First-principles data

Crystal & Space group & Case & experiment & Functional & Remark & Result \\
\hline
BiSb$_{5}$Te$_{9}$ & Cm & two-dimensional structure, 2L & - & r2SCAN+D3(BJ) & - & electron effective mass 0.10 m_e \\
lithium cyanamide & I4/mmm & - & - & PBE0@PBE & - & computed electronic band gap 5.57 eV \\
VCo$_{2}$NiSi$_{2}$ & Pmn2$_{1}$ & (100) surface plane, 3.6 Å thick film & - & PBE & - & average DOS within approximately ±0.2 eV of the Fermi level 0.867 states/eV per atom \\
yttrium diboride & - & film, in (11$\bar{2}$0) orientation,, thickness ≈ 12 Å, Lu substituted for the outermost Y & - & PBE+rVV10L & - & work function Φ 3.41 eV \\
WSeTe & P6$_{3}$mc & Sn$_{\mathrm{W}}$, -1.5% (0001) epitaxial strain, dopant fraction 1/8 & - & PBE & - & computed gap between the highest occupied and lowest unoccupied levels 0.169 eV \\
NaLiAl$_{2}$O$_{4}$ & C2/m & (010) surface plane, 5.7 Å thick film & - & SevenNet-0 (machine-learned potential) & - & E$_{surf}$ 1.32 J/m2 \\
wurtzite boron phosphide & - & Si$_{\mathrm{P}}$, substitution level 1/18 & undoped BP (zinc blende, F-43m): band gap 2.0 eV & PBEsol & - & computed widest band gap in the vicinity of the Fermi level 0.725 eV; computed gap between the highest occupied and lowest unoccupied levels 0.000 eV \\
Fe$_{2}$CoAl & P4/mmm & (110) surface plane, 3.8 Å thick film & - & MACE-MPA-0 (machine-learned potential) & - & E$_{surf}$ 1.90 J/m2 \\
molybdenum digermanide & Pnma & (001) surface plane, 8.5 Å thick film & - & rev-vdW-DF2 & doubtful: it includes the strain energy of another functional's geometry & E$_{surf}$ 2.40 J/m2 \\
HfTiV2Si8 & Cm & - & - & PBEsol & doubtful: it includes the strain energy of another functional's geometry & ΔH$_{f}$ -0.49 eV per atom \\
HgZnTe$_{2}$ & P3m1 & (11$\bar{2}$0) surface plane, 4.5 Å thick film & - & HSEsol & - & computed minimum direct band gap 2.717 eV \\
rutile vanadium dioxide & - & Bi$_{\mathrm{V}}$, substitution level 1/8 & - & BLYP & - & average DOS within approximately ±0.4 eV of the Fermi level 0.416 states/eV per atom; spin polarization near the Fermi level 81.17 %; net spin magnetic moment per cell 6 μ_B; largest atomic spin magnetic moment 1.029 μ_B \\
sodium iron arsenide & - & film, in (100) orientation,, ~8 Å thick, indexed on the ordered crystal's axes, outermost As replaced by Ga & - & revPBE & - & net spin moment 0.73 μ_B/atom \\
CsBi & P2$_{1}$/c & Cs$_{\mathrm{i}}$ (q = 0), supercell size: 32 atoms, chemical potential limit: Cs-rich & - & PET-OMat-S (machine-learned potential) & - & defect formation energy 0.40 eV \\
tungsten sulfoselenide & P$\bar{3}$m1 & V$_{\mathrm{S}}$ (q = 0) (site 2 of 2), supercell of 36 atoms & - & r2SCAN+D3(BJ) & - & average nearest-neighbor outward relaxation at the defect site -0.026 Å; maximum host-atom displacement 0.049 Å \\
Li4Zn4AsP3 & P-43m & - & - & LAK & - & hole conductivity effective mass (directional harmonic mean) 0.262 m_e \\
ScAlN2 & P-6m2 & (11-20) surface, 7.0 Å film & - & HSE06 & - & computed minimum direct band gap 2.071 eV \\
NbW$_{2}$SnS$_{8}$ & P$\bar{6}$m2 & Se$_{\mathrm{S}}$ (site 2 of 4), substitution level 1/24 & - & LDA & - & average DOS within approximately ±0.4 eV of the Fermi level 0.255 states/eV per atom \\
zinc blende SiGe & - & (110) surface plane, H-capped slab of thickness 15.9 Å & - & PBE0@PBE & - & electron affinity 3.00 eV \\
Hf2Zr2CN3 & P-6m2 & neutral N vacancy (next to 6 Hf), 32-atom cell & - & PBEsol & - & average nearest-neighbor outward relaxation at the defect site 0.042 Å; maximum host-atom displacement 0.043 Å \\
wurtzite aluminum arsenide & P6$_{3}$mc & Ge$_{\mathrm{Al}}$, substitution level 1/18 & - & LAK & doubtful & net spin magnetic moment per cell 0.250 μ_B; largest atomic spin magnetic moment 0.035 μ_B \\
VGe$_{3}$ & Pm$\bar{3}$n & v$_{\mathrm{V}}$ (q = 0), supercell of 32 atoms & - & PBE & - & average DOS within approximately ±0.4 eV of the Fermi level 0.616 states/eV per atom; spin polarization near the Fermi level -6.50 %; net spin magnetic moment per cell 11.2 μ_B; largest atomic spin magnetic moment 1.767 μ_B \\
GaSnTe2 & P4/mmm & - & - & r²SCAN & - & average DOS within approximately ±0.4 eV of the Fermi level 0.455 states/eV per atom \\
ZrSe3 & P21/m & - & volume 23.74 Å³/atom (diffraction) & r2SCAN+D3(BJ) & - & cell volume per atom 24.0 Å^3/atom \\
CoPtCu & P3m1 & - & - & PBEsol & - & ΔH$_{f}$ 0.04 eV per atom \\
VCo2Sn & Fm-3m & (110) surface, 6.3 Å film & - & PET-OMat-S (machine-learned potential) & - & E$_{surf}$ 1.50 J/m2 \\
GaAlO$_{3}$ & R$\bar{3}$ & N$_{\mathrm{O}}$, 8.33% N-doped & - & PBE & - & net spin magnetic moment per cell 1 μ_B; largest atomic spin magnetic moment 0.273 μ_B \\
Bi$_{2}$Sb$_{2}$Se$_{3}$Te$_{3}$ & Pm & - & - & revTPSS & doubtful: it includes the strain energy of another functional's geometry & ΔH$_{f}$ -0.26 eV per atom \\
InSb & P4/mmm & - & InSb (F-43m): bulk modulus 46.6 GPa (300 K, from measured elastic constants) & PET-OMAD-S (machine-learned potential) & - & bulk modulus B$_{0}$ 50 GPa \\
LiCaCu4 & Cmmm & under +0.5% of biaxial strain in the (100) plane ({11-20} on the underlying hexagonal axes) & - & PBE & doubtful & lattice constant a 5.015 Å \\
Pt2AuAg & C2/m & (010) surface, 5.6 Å film & - & PBEsol & - & average DOS within approximately ±0.2 eV of the Fermi level 0.857 states/eV per atom \\
MnP-type palladium monosilicide & - & (100) surface plane, 8.3 Å thick film & - & PBEsol & - & E$_{surf}$ 1.82 J/m2 \\